{"compound": "Ti", "space_group": "P6/mmm", "expt.": "bulk modulus 107 GPa (equation of state from high pressure-temperature diffraction)", "method": "PBEsol", "bulk modulus B_0 [GPa]": 120}
{"compound": "rock-salt lead sulfide", "expt.": "bulk modulus 62.8 GPa (rocksalt (B1))", "method": "LDA", "bulk modulus B_0 [GPa]": 65}
{"compound": "fcc rhodium", "system": "at 5 GPa", "expt.": "Rh (Fm-3m) at ambient pressure: bulk modulus 270.4 GPa (measurement temperature between 1 and 300 K)", "method": "PET-OMAD-S (machine-learned potential)", "bulk modulus B_0 [GPa]": 311}
{"compound": "AgBiTe2 (silver bismuth telluride)", "space_group": "R-3m", "method": "PBEsol", "bulk modulus B_0 [GPa]": 59}
{"compound": "TaW2", "space_group": "I4/mmm", "method": "PET-OMAD-S (machine-learned potential)", "bulk modulus B_0 [GPa]": 251}
{"compound": "rock-salt BaS", "space_group": "Fm-3m", "expt.": "bulk modulus 39.42 GPa (powder)", "method": "PBEsol", "bulk modulus B_0 [GPa]": 47}
{"compound": "ZrMoSi2", "space_group": "R-3m", "method": "r2SCAN", "bulk modulus B_0 [GPa]": 146}
{"compound": "SnGe", "space_group": "F-43m", "system": "-3% biaxial strain in the (001) plane", "method": "PBEsol", "bulk modulus B_0 [GPa]": 62}
{"compound": "chalcopyrite copper aluminum ditelluride", "method": "PBEsol", "bulk modulus B_0 [GPa]": 58}
{"compound": "BeAlNi2", "space_group": "Fm-3m", "method": "PBEsol", "bulk modulus B_0 [GPa]": 180}
{"compound": "Hf2ZrC3", "space_group": "P-3m1", "method": "PET-OMAD-S (machine-learned potential)", "bulk modulus B_0 [GPa]": 225}
{"compound": "ordered In0.25Ga0.5Al0.25P", "space_group": "P-4m2", "method": "PBEsol", "bulk modulus B_0 [GPa]": 80}